Calculated properties

Formula & Space group & Case & Functional & Remark & Theoretical E$_{gap}$ [eV] & measured \\
\hline
Cs2AuGaCl6 & Fm-3m & - & r²SCAN & - & 0.00 & - \\
Ti2N2O & Cmc21 & - & HSE03 & - & 2.97 & - \\
rhombohedral perovskite CsGeCl$_3$ & - & uniaxial [1-100] strain of -0.75% & rSCAN & - & 2.15 & - \\
α-cristobalite SiO$_2$ & - & - & r²SCAN & - & 6.06 & SiO2 (phase not stated): band gap = 9.0 eV (300 K) \\
MnGeN$_2$ & P3m1 & (0001) plane strained biaxially by -1% & LDA & not the ground state & 0.00 & unstrained MnGeN2 (Pna21): band gap = 2.5 eV (powder, diffuse reflectance) \\
In$_7$P$_4$As$_3$ & Cm & (001) plane strained biaxially by -1.2% & PBEsol+D3(BJ) & - & 0.39 & - \\
Fe$_2$MoB$_4$ & Immm & uniaxial strain ∥ [001]: +1.5%, transverse dimensions constant & PBEsol & - & 0.00 & - \\
cubic AlLaO$_3$ & - & (111) plane strained biaxially by +1% & GW (G0W0 from PBEsol) & - & 4.73 & unstrained AlLaO3 (perovskite): band gap = 5.6 eV (d-state bandgap) \\
MgZnO2 & P3m1 & -2% biaxial strain in the (0001) plane & PBE & - & 1.63 & Mg0.5Zn0.5O (alloy): band gap = 4.5 eV (film) \\
ZrPtS4 & C2/m & -1.6% uniaxial strain along [001] & PBE0@PBE & - & 1.69 & - \\
Sn3SiS2Se6 & P-3m1 & on the lattice of Sn3GeS2Se6 & HSE06 & - & 0.96 & - \\
rock-salt GeSe & Fm-3m & - & HSE03 & doubtful: the step to a band edge, which was taken from another method's bands, may not hold here & 0.00 & GeSe (Pnma): band gap = 1.0 eV (single crystal, optical absorption) \\
15R-ZnS & R3m & - & PBEsol & - & 2.12 & ZnS (sphalerite, F-43m): band gap = 3.6 eV \\
W2Mo2S5Se3 & Pm & -2.4% uniaxial strain along [100] & GFN1-xTB (tight binding) & - & 1.40 & - \\
CrTiZr$_2$N$_4$ & P2/m & - & PBE & - & 0.00 & - \\
CuAgCl$_2$ & P-4m2 & - & HSE06 & - & 2.35 & - \\